First-principles data

At the r2SCAN level, tetragonal Au2Bi2O2SSe in P4mm shows a calculated smallest direct gap of 0.760 eV.
According to PET-OMAD-S (machine-learned potential), B2 ScCu in Pm-3m has a bulk modulus of 90 GPa.
According to r²SCAN-L, Rh in P63/mmc (remark: doubtful) has a mean Fermi velocity of 3.817 10⁵ m/s.
According to LDA, tetragonal aluminium phosphide (AlP) in P4_2/mnm has a formation energy of -0.54 eV/atom. In experiments on AlP (F-43m), the formation enthalpy is -0.8628 eV/atom (single crystal, 298 K).
According to MACE-MPA-0 (machine-learned potential), orthorhombic Pb2SnS3 in Immm has a volume of 26.5 Å³/atom.
According to PBEsol+U, Cs3NbO2S2 in Imm2 has a volume of 34.3 Å³/atom.
At the HISS level, monoclinic Ba8Zn3Cd in C2/m shows a density of states within about 0.4 eV of the Fermi level of 0.864 states/eV per atom and an energy of mixing from Ba2Zn and Ba2Cd in the I4/mmm structure of 2.465 meV/atom.
According to PET-OMat-S (machine-learned potential), tetragonal Mg4Nb2PdAu5 in I4/mmm has a volume of 17.5 Å³/atom.
According to AM05, tetragonal ScZr3 in P4/mmm (in the YZr3 lattice) has a density of states within about 0.2 eV of the Fermi level of 1.549 states/eV per atom and a mean Fermi velocity of 2.239 10⁵ m/s.
At the r2SCAN level, monoclinic FrKBrCl in P2/m shows a volume of 40.8 Å³/atom.
At the PBEsol level, trigonal Mg2CdZn3O6 in P3m1 ((10-10)-plane biaxial strain: +0.8%) shows a calculated band gap of 1.23 eV.
At the rVV10 level, CClF3 in Cmc21 (at 6 GPa) shows a lowest optical phonon at the zone centre (negative if imaginary) of 63.65 cm⁻¹.
At the r2SCAN level, Ca4PTe2Cl in I4/mmm shows a calculated smallest direct gap of 2.050 eV.
At the LDA level, Ca2ZnO3 in Immm shows a lowest optical phonon at the zone centre (negative if imaginary) of -149.1 cm⁻¹.
According to vdW-DF3-opt2, tetragonal Ti2WIn in P4/mmm has a lowest optical phonon at the zone centre (negative if imaginary) of 119.9 cm⁻¹.
According to EV93, InP2O4Br in P4/mmm has a density of states within about 0.2 eV of the Fermi level of 0.092 states/eV per atom.
According to PBEsol, rhombohedral CdZn3O4 in R-3m has a volume of 10.5 Å³/atom.
At the PET-OMat-S (machine-learned potential) level, cubic Ti3Sn in Pm-3m ((001)-plane biaxial strain: +1.6%) shows an energy relative to the unstrained cell of 0.050 meV/atom and a mean in-plane stress, positive in tension of 0.148 GPa.
According to r2SCAN, CaScSe2 in P4/mmm has a density of 4.389 g/cm³, a mean distance to the nearest neighbour of 2.843 Å, a lattice constant a of 4.021 Å, a lattice constant c of 5.686 Å and a mean distance from the Sc site to its 6 nearest neighbours of 2.843 Å.
At the HSE06+D3(BJ) level, rhombohedral C5As4 in R3c shows a calculated smallest direct gap of 2.805 eV.
According to BEEF-vdW, NiGe in P63/mmc (on the lattice of NiSn) has a lowest optical phonon at the zone centre (negative if imaginary) of 72.00 cm⁻¹.
At the Stillinger-Weber (force field) level, 4H-zinc sulphide in P6_3mc (pressure: 2.5 GPa) shows a volume of 19.2 Å³/atom. In the lab, ZnS (4-layer polytype, P63mc) at ambient pressure shows a volume of 19.81 Å³/atom (diffraction).
At the SevenNet-0 (machine-learned potential) level, orthorhombic Sr2ZnO3 in Immm shows a lowest optical phonon at the zone centre (negative if imaginary) of -201.4 cm⁻¹.
According to r²SCAN+D3(BJ)-ATM, orthorhombic Rb2Li2MgZnSe4 in C222 has a lowest optical phonon at the zone centre (negative if imaginary) of 62.68 cm⁻¹, a mean electronic relative permittivity of 4.232 and a long-wavelength refractive index (mean over directions) of 2.057.